* TiSe2 [Pca21], at 2 GPa: SevenNet-0 (machine-learned potential) volume per atom 20.3 Å3/atom [measured: TiSe2 (P-3m1) at ambient pressure: volume = 21.60 Å³/atom (diffraction)]
* cupric oxide [P4_2/mmc], uniaxial strain ε = +1.5% along [001]: PET-OMAD-S (machine-learned potential) volume per atom 10.7 Å3/atom [measured: unstrained CuO (C2/c): volume = 10.13 Å³/atom (diffraction)]
* silicon carbide [P-6m2]: GFN1-xTB (tight binding) volume per atom 9.8 Å3/atom [measured: SiC (R3m): volume = 10.35 Å³/atom (diffraction)]
* Na4TlVO4 [Pmmn]: PBE+U volume per atom 16.9 Å3/atom
* Hf3ZrC2N2 [I4/mmm], (001) plane strained biaxially by -2.25%: GGA-PBEsol volume per atom 11.5 Å3/atom
* copper(I) sulfide [Cmcm]: SevenNet-l3i5 (machine-learned potential) volume per atom 16.6 Å3/atom [measured: Cu2S (P43212): volume = 15.02 Å³/atom (diffraction)]
* Ta3Mo5 [Pmmm]: EAM (force field) volume per atom 16.4 Å3/atom
* Hf9WCr3P [P63/mmc]: GGA-PBE volume per atom 18.9 Å3/atom
* 15R-zinc sulphide, pressurized to 12 GPa: Stillinger-Weber (force field) volume per atom 18.2 Å3/atom [measured: ZnS (15-layer polytype, R3m) at ambient pressure: volume = 19.85 Å³/atom (diffraction)]
* ordered Sn0.5Ge0.5 [P3m1]: SCAN volume per atom 28.9 Å3/atom
* Mn2CoNi [Pmmm], +2.25% biaxial strain in the (100) plane: GGA-PBE volume per atom 11.6 Å3/atom
* CrWN2 [P6_3/mmc]: GGA-PBEsol (remark: doubtful) volume per atom 9.1 Å3/atom
* GeSi2N4 [Pm], (100) plane strained biaxially by -3.6%: DFT-LDA volume per atom 10.4 Å3/atom
* Li2PbSnTe4 [I-4]: PET-OMAD-S (machine-learned potential) volume per atom 35.3 Å3/atom
* Cd3HgS3Se [Pm], uniaxial strain ε = -1.5% along [001]: PBE+D3 volume per atom 26.2 Å3/atom
* In3PAs2 [I-4m2]: GFN1-xTB (tight binding) volume per atom 27.5 Å3/atom
* SnSi2CGe2 [P3m1], (0001) plane strained biaxially by +2%: r²SCAN volume per atom 20.1 Å3/atom
* Na2Mg2CS [P4mm]: GGA-PBEsol volume per atom 18.0 Å3/atom
* LaBi2FeO6 [R3], pressurized to 20 GPa: r²SCAN volume per atom 12.8 Å3/atom
* GeHf2N4 [Pm]: GGA-PBE volume per atom 15.5 Å3/atom
* BiI [P63/mmc]: r²SCAN+rVV10 volume per atom 46.2 Å3/atom [measured: BiI (C2/m): volume = 39.31 Å³/atom (diffraction)]
* TiGeSi [C2/c], (001) plane strained biaxially by -1.6%: GGA-PBEsol volume per atom 14.3 Å3/atom
* Ta3Mo2CrN6 [C2/m]: GGA-PBE volume per atom 10.2 Å3/atom
* hafnium nitride [P6_3/mmc]: PET-MAD-S 1.6 (machine-learned potential) volume per atom 11.5 Å3/atom [measured: HfN (Fm-3m): volume = 11.53 Å³/atom (diffraction)]